At the r2SCAN+rVV10 level, Al$_{2}$Ga$_{2}$N$_{3}$As [P3m1] (uniaxial strain ∥ [11$\bar{2}$0]: +2%) shows a density of states within about 0.2 eV of the Fermi energy of 0.122 states/eV per atom.

According to RPBE, L12 Fe3Pt [Pm-3m] has a density of states within about 0.2 eV of the Fermi energy of 1.099 states/eV per atom, an average electron speed at the Fermi level of 3.109 10⁵ m/s, a spin polarisation of the electronic states near the Fermi level of -64.79 % and a maximum site-projected spin moment of 2.745 μ_B. Experimentally, Fe3Pt (Pm-3m) has an ordered moment of 2.7 μB (for Fe).

At the DFT (PBE) level, InZnNiSb [P3m1] (biaxially strained by +1.5% in the (0001) plane) shows a density of states within about 0.2 eV of the Fermi energy of 0.400 states/eV per atom, an average electron speed at the Fermi level of 7.582 10⁵ m/s, a total energy per atom referenced to zero strain of 3.972 meV atom⁻¹ and an average of the two in-plane principal stresses (tension taken as positive) of 2.101 GPa.

At the DFT (PBE) level, PtWSi [Cmcm] shows a density of states within about 0.2 eV of the Fermi energy of 0.643 states/eV per atom.

According to LDA (VWN), NbTe4W [P-6m2] has a density of states within about 0.2 eV of the Fermi energy of 0.574 states/eV per atom.

According to DFT (PBE), Zr$_{2}$NTe [Pmm2] (biaxially strained by +1.5% in the (100) plane) has a density of states within about 0.2 eV of the Fermi energy of 0.646 states/eV per atom, a total energy per atom referenced to zero strain of 6.588 meV atom⁻¹ and an average of the two in-plane principal stresses (tension taken as positive) of 3.751 GPa.

According to DFT (PBE), Ni$_{4}$Pt$_{2}$CoMn [Pmm2] has a density of states within about 0.2 eV of the Fermi energy of 1.139 states/eV per atom, a spin polarisation of the electronic states near the Fermi level of -61.01 % and a maximum site-projected spin moment of 3.575 μ_B.

At the r2SCAN meta-GGA level, ordered Ba0.5Ca0.5NbO3 [P4/mmm, No. 123] (+0.75% uniaxial deformation along [100]) (remark: doubtful) shows a density of states within about 0.2 eV of the Fermi energy of 0.252 states/eV per atom.

According to r2SCAN meta-GGA, NiSi2 [Fm-3m] (+2.4% biaxial strain in the (001) plane, other dimensions held) has a density of states within about 0.2 eV of the Fermi energy of 0.295 states/eV per atom and an average electron speed at the Fermi level of 7.548 10⁵ m/s.

According to rSCAN, Nb [Fm-3m] has a density of states within about 0.2 eV of the Fermi energy of 1.387 states/eV per atom and an average electron speed at the Fermi level of 5.187 10⁵ m/s.

According to WC, a 2D form of MoTaTe$_{4}$ has a density of states within about 0.2 eV of the Fermi energy of 0.724 states/eV per atom.

At the r2SCAN+SOC level, AuPd$_{3}$ [I4/mmm] shows a density of states within about 0.2 eV of the Fermi energy of 1.272 states/eV per atom.

According to DFT (PBEsol), Al$_{5}$Ni [C2/m] has a density of states within about 0.2 eV of the Fermi energy of 0.388 states/eV per atom.

At the r2SCAN+D4 level, silver antimony selenide [P4/mmm] shows a density of states within about 0.2 eV of the Fermi energy of 0.266 states/eV per atom and an average electron speed at the Fermi level of 4.033 10⁵ m/s.

According to r2SCAN meta-GGA, HfMgCu$_{2}$S$_{4}$ [P$\bar{3}$m1] has a density of states within about 0.2 eV of the Fermi energy of 0.461 states/eV per atom.

According to DFT (PBEsol), TiVHf$_{2}$Si$_{4}$ [Pm] (using the Hf$_{2}$ZrTiSi$_{4}$ cell parameters) has a density of states within about 0.2 eV of the Fermi energy of 0.526 states/eV per atom.